formula & symmetry & case & functional & result & experimental value \\
\hline
ordered Sn$_{0.5}$Ge$_{0.5}$Se$_{0.5}$Te$_{0.5}$ & - & sheet, +0.8% uniaxial strain in its plane, at right angles to a shortest lattice vector & LDA & lattice parameter along the a axis 4.127 Å; b lattice parameter 4.504 Å; ⟨d$_{NN}$⟩ 2.679 Å; out-of-plane distance between the outermost atoms 2.797 Å; shortest Se nearest-neighbour distance 2.662 Å; largest Se–ligand distance in the first coordination shell 2.664 Å & - \\
ordered Si$_{0.5}$Ge$_{0.5}$O$_{2}$ & P2$_{1}$/c & +2.25% biaxial strain in the (001) plane & r2SCAN & lattice parameter along the a axis 5.219 Å; b lattice parameter 4.405 Å; lattice constant c 5.089 Å; calculated density 5.162 g/cm^3; ⟨d$_{NN}$⟩ 1.785 Å; shortest O nearest-neighbour distance 1.772 Å & - \\
Co$_{21}$In$_{2}$B$_{6}$ & Fm-3m & - & PBE & lattice parameter along the a axis 10.58 Å & a = 10.58 Å (Cr23C6 type (tau)) \\
LuSc$_{3}$Ga$_{2}$Al$_{2}$O$_{12}$ & R3 & +2.4% uniaxial strain along [0001] & PBE & lattice parameter along the a axis 5.179 Å; lattice constant c 28.01 Å; calculated density 5.323 g/cm^3; ⟨d$_{NN}$⟩ 1.961 Å; shortest Al nearest-neighbour distance 1.878 Å; largest Al–ligand distance in the first coordination shell 2.037 Å & - \\
α-Si3N4 & P31c & - & PBE & lattice parameter along the a axis 7.809 Å; lattice constant c 5.660 Å; calculated density 3.117 g/cm^3; ⟨d$_{NN}$⟩ 1.739 Å; shortest Si nearest-neighbour distance 1.733 Å; largest Si–ligand distance in the first coordination shell 1.761 Å & a = 7.758, c = 5.623 Å (α, single crystal), density = 3.184 g/cm³ (α, calculated from lattice constants) \\
stishovite (silicon(IV) oxide) & - & - & LDA & lattice parameter along the a axis 4.171 Å; lattice constant c 2.677 Å; calculated density 4.283 g/cm^3; ⟨d$_{NN}$⟩ 1.763 Å & a = 4.18, c = 2.667 Å (stishovite), density = 4.3 g/cm³ (stishovite, approximate value) \\
KCr$_{3}$O$_{8}$ & C2/m & +1% uniaxial strain along [001] & PBEsol & lattice parameter along the a axis 8.605 Å; b lattice parameter 5.410 Å; lattice constant c 7.695 Å; calculated density 3.003 g/cm^3; ⟨d$_{NN}$⟩ 1.763 Å; shortest Cr nearest-neighbour distance 1.608 Å & KCr3O8 (C2/m): a = 8.572, b = 5.463, c = 7.623 Å (X-ray powder diffraction, on the paper's own axes) \\
GdCuInO$_{4}$ & I4mm & at 6 GPa & PBEsol & lattice parameter along the a axis 3.796 Å; lattice constant c 11.27 Å; calculated density 8.175 g/cm^3; ⟨d$_{NN}$⟩ 2.064 Å; shortest O nearest-neighbour distance 1.899 Å; largest O–ligand distance in the first coordination shell 2.251 Å & - \\
V$_{2}$CrCo$_{3}$Ga$_{2}$ & Pn-3m & - & PBE & lattice parameter along the a axis 5.783 Å & - \\
Ba$_{4}$PbSn$_{5}$O$_{15}$ & P4/mmm & +1% biaxial strain in the (001) plane & PBE & lattice parameter along the a axis 4.219 Å; lattice constant c 20.75 Å; calculated density 7.151 g/cm^3; ⟨d$_{NN}$⟩ 2.263 Å; shortest Sn nearest-neighbour distance 2.037 Å; largest Sn–ligand distance in the first coordination shell 2.109 Å & - \\
AlB2-type VB2 & P6/mmm & -2% biaxial strain in the (0001) plane & PBE & lattice parameter along the a axis 2.937 Å; lattice constant c 3.062 Å; calculated density 5.270 g/cm^3; ⟨d$_{NN}$⟩ 1.892 Å; shortest B nearest-neighbour distance 1.695 Å; largest B–ligand distance in the first coordination shell 1.695 Å & unstrained VB2 (C32, P6/mmm): a = 2.994, c = 3.048 Å (B-rich); unstrained VB2 (P6/mmm): density = 5.05 g/cm³ \\
GaSb$_{3}$SeTe$_{5}$ & Imm2 & - & PBEsol & lattice parameter along the a axis 4.272 Å; b lattice parameter 6.128 Å; lattice constant c 21.95 Å; calculated density 6.659 g/cm^3; ⟨d$_{NN}$⟩ 3.001 Å; shortest Ga nearest-neighbour distance 2.963 Å & - \\
Hf7Fe3B2C6 & P6/mmm & - & PBE & lattice parameter along the a axis 8.366 Å; lattice constant c 3.389 Å & - \\
AuSn$_{2}$Sb$_{2}$ & C2/c & - & PBEsol & lattice parameter along the a axis 12.00 Å; b lattice parameter 6.421 Å; lattice constant c 6.623 Å; calculated density 8.969 g/cm^3; ⟨d$_{NN}$⟩ 2.844 Å; interaxial angle β in the conventional cell 100.4 ° & - \\
HfMn$_{3}$Fe$_{3}$SiGe$_{5}$ & P2 & +0.8% biaxial strain in the (100) plane & PBEsol & lattice parameter along the a axis 4.934 Å; b lattice parameter 8.023 Å; lattice constant c 5.000 Å; calculated density 8.723 g/cm^3; ⟨d$_{NN}$⟩ 2.491 Å; shortest Ge nearest-neighbour distance 2.454 Å & - \\
β-Ca$_{3}$Al$_{2}$N$_{4}$ & - & - & PBE & lattice parameter along the a axis 10.61 Å; b lattice parameter 8.299 Å; lattice constant c 5.543 Å; calculated density 3.134 g/cm^3; ⟨d$_{NN}$⟩ 2.096 Å; interaxial angle β in the conventional cell 92.14 ° & Ca3Al2N4 (monoclinic, first polymorph): density = 3.097 g/cm³ (single crystal, calculated from X-ray cell) \\
Co4GaAlO7 & P63/mmc & - & PBE+U & lattice parameter along the a axis 3.210 Å; lattice constant c 33.12 Å & - \\
ordered InP$_{0.25}$As$_{0.25}$Sb$_{0.5}$ & I-4 & +1.5% biaxial strain in the (001) plane & LDA & lattice parameter along the a axis 6.297 Å; lattice constant c 12.12 Å; calculated density 5.590 g/cm^3; ⟨d$_{NN}$⟩ 2.627 Å; shortest As nearest-neighbour distance 2.631 Å; largest As–ligand distance in the first coordination shell 2.631 Å & - \\
Al$_{3}$P$_{2}$As & C222 & - & PBEsol & lattice parameter along the a axis 5.540 Å; b lattice parameter 16.61 Å; lattice constant c 5.540 Å; calculated density 2.837 g/cm^3; ⟨d$_{NN}$⟩ 2.387 Å; shortest Al nearest-neighbour distance 2.374 Å & - \\
ordered PtNiSi$_{0.5}$Ge$_{1.5}$ & Pm & - & PBE & lattice parameter along the a axis 5.531 Å; b lattice parameter 3.613 Å; lattice constant c 6.031 Å; calculated density 10.38 g/cm^3; ⟨d$_{NN}$⟩ 2.419 Å; interaxial angle β in the conventional cell 90.52 ° & - \\
ordered Hf$_{0.25}$Zr$_{0.25}$Ti$_{0.5}$Si$_{2}$ & Cm & at 2 GPa & PBE & lattice parameter along the a axis 7.205 Å; b lattice parameter 7.215 Å; lattice constant c 7.268 Å; calculated density 5.355 g/cm^3; ⟨d$_{NN}$⟩ 2.528 Å; shortest Zr nearest-neighbour distance 2.674 Å & - \\
Cs$_{2}$Ni$_{3}$SnF$_{12}$ & R-3m & - & PBE+U & lattice parameter along the a axis 7.418 Å; lattice constant c 19.05 Å & - \\
Pb3S2Se & P-3m1 & - & PBEsol & lattice parameter along the a axis 4.219 Å; lattice constant c 20.68 Å; calculated density 7.964 g/cm^3; ⟨d$_{NN}$⟩ 2.977 Å; shortest Pb nearest-neighbour distance 2.956 Å; largest Pb–ligand distance in the first coordination shell 3.037 Å & - \\
B27 iron monoboride & - & - & PBE & lattice parameter along the a axis 5.443 Å; b lattice parameter 2.948 Å; lattice constant c 4.004 Å; calculated density 6.891 g/cm^3; ⟨d$_{NN}$⟩ 1.968 Å; shortest B nearest-neighbour distance 1.792 Å & a = 5.502, b = 2.948, c = 4.06 Å (300 K, diffraction, on the paper's own axes), density = 6.71 g/cm³ (X-ray density) \\